Calculated properties

At the PBEsol level, Al$_3$As$_2$Sb (I-4m2, no. 119) (remark: doubtful) shows a CBM effective mass of 0.33 m_0.
At the PET-OMat-S (machine-learned potential) level, Nb$_3$VWC$_5$ (R3m, no. 160) shows a formation energy per atom of -0.34 eV/atom.
At the r2SCAN level, Ga$_2$NP (R3m, no. 160) (remark: doubtful: it includes the strain energy of another functional's geometry) shows a formation energy per atom of -0.31 eV/atom.
At the PBE+SOC level, CaCdO$_2$ (P4/mmm, no. 123) shows a theoretical direct band gap of 1.298 eV. As measured, Cd0.5Ca0.5O (alloy, Fm-3m) has an optical gap of 2.83 eV.
At the LDA level, HfZn2Ga (P4/mmm) shows a formation energy per atom of -0.40 eV/atom.
At the PBE level, KNiPS$_4$ (P4$_2$/mnm, no. 136) (+3% biaxial strain parallel to (001), zero out-of-plane strain) shows a CBM effective mass of 1.42 m_0.
At the PET-MAD-S 1.6 (machine-learned potential) level, Ti2CN (P4/mmm) (+0.8% uniaxial strain along [100]) shows a ΔE vs. the undeformed cell of 0.796 meV per atom and a tension-positive uniaxial stress of 3.182 GPa.
According to PW91, ScTaC$_2$ (P6$_3$/mmc, no. 194) (under biaxial strain of +1% in the (11-20) plane) has an average DOS within approximately ±0.2 eV of the Fermi level of 0.160 states/eV per atom.
According to PET-OMat-S (machine-learned potential), Fe$_4$O$_3$F$_5$ (Cmcm, no. 63) (remark: not the ground state; doubtful: it relaxed to a cell whose proportions differ from the given one's by over 8%) has a volume of 11.8 A^3/atom.
According to WC, fluorite-type Al2Cu (Fm-3m) has an average DOS within approximately ±0.2 eV of the Fermi level of 0.281 states/eV per atom and a ⟨v$_F$⟩ of 11.32 10⁵ m/s.
At the LAK level, Pb$_4$Sn$_3$S$_5$Se$_2$ (R3m, no. 160) (remark: doubtful) shows a direction-averaged hole mass m$_h$ (harmonic mean) of 0.132 m_0.
According to rev-vdW-DF2, SnGeO2 (Cm) has a volume of 16.6 A^3/atom.
At the MACE-MPA-0 (machine-learned potential) level, beta-tridymite SiO2 (P63/mmc) (at 4 GPa) shows a volume of 16.8 A^3/atom. Experiment gives SiO2 (P63/mmc) at ambient pressure a volume of 15.23 Å³/atom (diffraction).
At the PBE level, Li6F5Br (P2/m) (at 4 GPa) shows a lattice parameter a of 5.821 Å, a length of lattice vector b of 3.006 Å, a lattice constant c of 7.119 Å, a crystal density of 2.898 g/cm³, an average nearest-neighbor distance ⟨d$_{NN}$⟩ of 1.989 Å and a min. Li–1NN distance of 1.848 Å.
At the PBEsol level, Y$_2$ZrO$_5$ (C2/c, no. 15) (remark: doubtful) shows a direction-averaged hole mass m$_h$ (harmonic mean) of 1.256 m_0.
At the LAK level, Sr$_2$ZrFeO$_6$ (Fm-3m, no. 225) shows a volume of 12.5 A^3/atom.